First-principles data

crystal  space group  system  theory  computed band gap [eV]  measured
GaN2Ti3  #194  P = 5 GPa  HSE  0.0  -
CaMnSb2  #129  -1.5% biaxial strain parallel to (001)  PBEsol+DMFT  0.0  -
As2Sn2Te5  #156  P3m1 configuration, 21% heteroatomic pairs  HSE  0.0  -
Br6C18  #43  P = 1.5 GPa  HSE06+D3(BJ)  2.0  -
FeGaO3  #194  UUDD spin arrangement  LDA+U  1.6  FeGaO3 (orthorhombic Pna21): band gap 2.2 eV (powder, 300 K, UV-vis diffuse reflectance)
Co2RuSi2  #160  in the unit cell of Co2NiSi2  GGA-PBEsol  0.0  -
Ti2SnZrS8  P3m1  -  HLE16  0.5  -
AsAu3Te3  #160  in the unit cell of Tl3AsTe3  HSE  0.0  -
H6PdRb2  #225  +1% biaxial strain parallel to (001)  PBEsol0  5.2  -
O11Sc4Ta2  #2  -  GGA-PBEsol  3.7  -
Ge5Se6  R-3m  -  rev-vdW-DF2  0.0  -
BaGe3O4  #190  +1.6% biaxial strain parallel to (10-10)  r²SCAN  2.6  -
In2O6PbSn  #148  -  DSH  3.9  -
ordered In0.5Al1.5S0.5Te2.5  #8  -  vdW-DF-cx  0.8  -
NiCu5  R32  -  HSE  0.0  -
SnB2VO6  R-3  -1.6% uniaxial strain along [0001]  GGA-PBEsol  0.0  -